DFT results

Formula	Space group	System	experimental value	Method	Remark	Calculated lowest direct band-gap energy E_dir [eV]
Cs3Cl2Br	P-3m1	-	-	HSE06@PBE	-	5.670
GaIO6Pb(11-20) slab	P312, no. 149	film thickness 10.3 Å	-	HSE06	-	3.671
Br2Li4O	I4/mmm, no. 139	-	-	HSE06	-	6.177
germanium selenide	R-3m, no. 166	atomically thin sheet, 1 monolayer	GeSe (Pnma): smallest direct gap = 1.52 eV (nanostructure, 4 layers, diffuse reflectance)	rVV10	-	2.452
Sr2La4Sn3O2	I4/mmm	(101) surface, 4.8 Å film	-	HISS+SOC	doubtful: the gap is so narrow that the bands may be crossed or inverted	0.127
BaCa2Br6	P-31m	(11-20) surface, 11.0 Å film	-	vdW-DF2	-	3.910
As5Ga6Sb	P31m, no. 157	-	-	PBEsol	doubtful: the gap is so narrow that the bands may be crossed or inverted	0.108
Be2H3BO5	P1	sheet, 1 layer	-	GW (G0W0 from r2SCAN)	doubtful	7.149
Na3GaI4	I4/mmm	(100) surface, 12.8 Å film	-	HSE12	-	3.486
ordered GaSe0.75S0.25	C2/m, no. 12	atomically thin sheet, number of layers: 3	-	HSE06+D3(BJ)	-	2.318
Na2O6TeZr(11-20) slab	R-3, no. 148	film thickness 5.5 Å	-	r2SCAN	-	3.077
Sr4PbS5	I4/mmm	-	-	HSE06	-	1.977
BiInSe3(1 0 0) slab	Pnma, no. 62	film thickness 14.7 Å	-	PBEsol+D3(BJ)	-	1.006
Pb3Se4Sn(0 1 0) slab	C2/m, no. 12	film thickness 10.7 Å	-	HSE06	-	0.237
Bi2Ge2O7	C2/m, no. 12	-	-	HSE06	-	3.156
Si5Sn2	C2/m, no. 12	-	-	HSE06	-	0.707